Computed values

tetragonal Ta-Pd-Cu compound TaPd2Cu (#139); r2SCAN+SOC; volume: 14.5 Å³/atom
tetragonal Cr-Pd compound Cr3Pd2 (#139); MACE-MPA-0 (machine-learned potential) (remark: doubtful: it relaxed to a cell whose proportions differ from the given one's by over 8%); volume: 13.7 Å³/atom
Sc6N5 (C2/m); HSE; volume: 12.5 Å³/atom
rhombohedral CoPd3Se6 (cobalt palladium selenide) (#148); GGA-PBEsol; volume: 18.7 Å³/atom
SrAg2SiTe3Se (P1); PET-OMat-S (machine-learned potential); volume: 30.5 Å³/atom
rhombohedral ZrTiNi2Ge2 (zirconium titanium nickel germanide) (#160); r2SCAN+rVV10; volume: 15.7 Å³/atom
tetragonal Pd-Pt-In compound Pd4Pt4In (#139); HISS; volume: 15.3 Å³/atom
monoclinic Y6BS5 (#12); SevenNet-l3i5 (machine-learned potential); volume: 20.8 Å³/atom
cubic Hf-Zr-W compound HfZrW4 (#216); GGA-PBEsol; volume: 18.0 Å³/atom
S (P3221); PET-OMAD-S+D3(BJ) (machine-learned potential) (remark: doubtful: it relaxed to a cell whose proportions differ from the given one's by over 8%); volume: 20.3 Å³/atom; vs observed: S (Fddd): volume = 25.52 Å³/atom (diffraction)
BaSi2 (P6/mmm); MACE-MPA-0 (machine-learned potential); volume: 25.7 Å³/atom; vs observed: volume = 26.87 Å³/atom (diffraction)
Ru2PtAl3 (P4/mmm); GGA-PBEsol; volume: 13.5 Å³/atom
cubic Ce4S5O3 (#215); HSE; volume: 19.3 Å³/atom
triclinic Ba-Pt-Ga-Sn compound Ba2Pt2Ga3Sn (#1); GGA-PBEsol; volume: 23.9 Å³/atom
tetragonal Ra2TeF2 (#139); r²SCAN; volume: 29.3 Å³/atom
HfO2 (P42/nmc); M06-SX; volume: 11.0 Å³/atom; vs observed: HfO2 (P21/c): volume = 11.53 Å³/atom (diffraction)